[DFT-PBE] YTi3N (space group Pm-3m, #221): mean density of states in a window of roughly ±0.2 eV centred on E_F = 1.159 states/eV per atom
[SevenNet-l3i5 (machine-learned potential)] WMoO6, sheet, +3% biaxial strain in its plane: energy difference ΔE with respect to the unstrained lattice = 27.34 meV atom⁻¹, average in-plane stress σ_2D (+ tensile, − compressive) = 7.630 N/m
[DFT-PBE] AgCu2Al (space group R-3m), at 4 GPa: mean density of states in a window of roughly ±0.2 eV centred on E_F = 0.274 states/eV per atom
[DFT-r2SCAN] Hg3CdSe4 (space group P-43m, #215), ε_biax = -1% in the (001) plane: ρ = 7.284 g/cm^3, ⟨d_NN⟩ = 2.665 Å, min. Se–1NN distance = 2.657 Å, distance from Se to its farthest first-shell neighbor = 2.677 Å, (001) out-of-plane strain = 1.522 %
[PET-OMat-S (machine-learned potential)] SnCdO2Se (space group P4/mmm, #123): lowest zone-centre optic mode frequency (negative when imaginary) = -182.3 cm^-1
[DFT-PBEsol] GaNi3Mg2 (space group R-3m, #166), +4.5% uniaxial deformation along [1-100]: avg. transverse strain ε_T = -0.985 %
[MACE-MPA-0 (machine-learned potential)] HfTi2PbO6 (space group P4/mmm, #123): formation energy per atom = -2.5 eV/atom
[LDA (VWN)] Bi2OTe2 (space group P4/nmm, #129): calculated band gap = 0.4 eV
[DFT-PBE] Pb2STe (space group Pm, #6): ρ = 7.180 g/cm^3, ⟨d_NN⟩ = 2.912 Å, unit cell dimension a = 4.617 Å, length of lattice vector b = 4.432 Å, cell length c = 6.492 Å, conventional unit cell angle β = 91.65 °
[SCAN] TiCuPbO4 (space group I4mm, #107): calculated band gap = 0.0 eV
[DFT (LDA)] TiSc2ZnO6 (space group R3, #146): cell volume per atom = 11 Å³ per atom
[DFT-PBE] Ti3ZrN4 (space group Cmmm, #65), +2% uniaxial deformation along [100]: mean density of states in a window of roughly ±0.4 eV centred on E_F = 0.417 states/eV per atom, energy difference ΔE with respect to the unstrained lattice = 4.895 meV atom⁻¹, σ (uniaxial, tension positive) = 7.617 GPa
[PET-MAD-S 1.6 (machine-learned potential)] Nb4Ta3ZrN8 (space group P3m1, #156), ε_biax = -0.5% in the (0001) plane: cell volume per atom = 11 Å³ per atom
[PET-OMAD-S (machine-learned potential)] wurtzite CdSe: lowest zone-centre optic mode frequency (negative when imaginary) = 31.72 cm^-1
[DFT-PBE] HfSO5 (space group Pnma): formation energy per atom = -2.2 eV/atom
[DFT-r2SCAN] VNb2Ta3N6 (space group P3, #143), ε_biax = +2.4% in the (0001) plane: cell volume per atom = 11 Å³ per atom
[DFT-PBEsol] TaCuTe3 (space group Amm2, #38): calculated band gap = 0.0 eV
[PBE+rVV10L] P2Te2S, isolated sheet (remark: doubtful: it includes the strain energy of another functional's geometry): formation energy per atom = 0.1 eV/atom
[DFT-PBE] Al2GaScO6 (space group R3, #146): unit cell dimension a = 5.001 Å, cell length c = 13.67 Å, ρ = 4.451 g/cm^3, ⟨d_NN⟩ = 1.917 Å, min. Ga–1NN distance = 1.945 Å, distance from Ga to its farthest first-shell neighbor = 2.175 Å
[rVV10] Ge2ScGaTe5 (space group P3m1, #156), pressurized to 3 GPa: calculated band gap = 0.0 eV
[DFT-r2SCAN] Hf2Ti6CN3 (space group C2/m), -1.5% uniaxial strain along [100]: distance from Ti to its farthest first-shell neighbor = 2.164 Å, avg. transverse strain ε_T = 0.502 %
[DFT-r2SCAN] alpha-Zr: cell volume per atom = 24 Å³ per atom; vs experiment: volume 23.28 Å³/atom (diffraction)
[PBE+D3(BJ)] HgCdH3F (space group Amm2, #38): cell volume per atom = 14 Å³ per atom
[DFT-PBEsol] Hf2ZrPb3O9 (space group P4mm, #99): ρ = 9.442 g/cm^3, ⟨d_NN⟩ = 2.133 Å, unit cell dimension a = 4.107 Å, cell length c = 12.65 Å